First-principles data

As measured, unstrained PtSb (B8_1, P63/mmc) has a band gap of 0 eV (a metal, no gap). DFT-PBE gives PtSb (space group P63/mmc, #194) (at the lattice parameters of NiSb) a calculated VBM–CBM gap of 0.00 eV.
DFT (LDA) predicts that MoTiN (space group R3m, #160) has a calculated VBM–CBM gap of 0.00 eV.
As measured, unstrained BP (zincblende, F-43m) has a band gap of 2.1 eV (300 K). DFT-HSE06 predicts that zinc-blende boron phosphide (space group F-43m, #216) (under uniaxial strain of -2% in the [111] direction) has a calculated VBM–CBM gap of 1.93 eV.
As measured, AuSc (Pm-3m) has a band gap of 0 eV (CsCl type, a metal, no gap). WC predicts that B2 AuSc has a calculated VBM–CBM gap of 0.00 eV.
Experimentally, unstrained CaTe (Fm-3m) has an optical gap of 4.1 eV. DFT-PBE gives rock-salt calcium telluride (space group Fm-3m, #225) (under biaxial strain of +1% in the (001) plane) a calculated VBM–CBM gap of 1.48 eV.
In experiments on unstrained C (graphite, P63/mmc), the band gap is 0.0 eV (0 K). DFT-HSE06 gives graphite (C) (space group P63/mmc) (-1.2% biaxial strain in the (0001) plane) a calculated VBM–CBM gap of 0.00 eV.
PBE0@PBE predicts that YSeH (space group P-6m2, #187) (under uniaxial strain of +2.4% in the [11-20] direction) has a calculated VBM–CBM gap of 2.77 eV.
DFT (LDA) predicts that half-Heusler BiFeNb (space group F-43m, #216) has a calculated VBM–CBM gap of 0.59 eV.
HSE06+D3(BJ) gives Ga3AlP4 (space group P-43m, #215) a calculated VBM–CBM gap of 2.27 eV.
DFT-PBE predicts that Ru2Si (space group P-62m) has a calculated VBM–CBM gap of 0.00 eV.
WC gives Be2CaP2 (space group P-3m1, #164) a calculated VBM–CBM gap of 0.63 eV.
PBE+rVV10L gives Ta2W3 (space group R-3m) a calculated VBM–CBM gap of 0.00 eV.
Experiment gives Cs2O (R-3m) at ambient pressure an optical gap of 1.65 eV (an indirect edge, at 4.2 K, by optical absorption). DFT (LDA) predicts that anti-CdCl2-type cesium oxide (space group R-3m, #166) (at 3 GPa) has a calculated VBM–CBM gap of 1.95 eV.
When unstrained SiC (3C, F-43m) is measured, the band gap is 2.2 eV (298 K). DFT-r2SCAN gives 3C-silicon carbide (space group F-43m, #216) (under uniaxial strain of -2.4% in the [110] direction) a calculated VBM–CBM gap of 1.50 eV.
Experimentally, CaF2 (Fm-3m) has a band gap of 11.8 eV (indirect). DFT-PBE gives fluorite calcium fluoride a calculated VBM–CBM gap of 7.12 eV.
DFT-HSE06 predicts that Y4SbP3 (space group Pm-3m, #221) has a calculated VBM–CBM gap of 0.00 eV.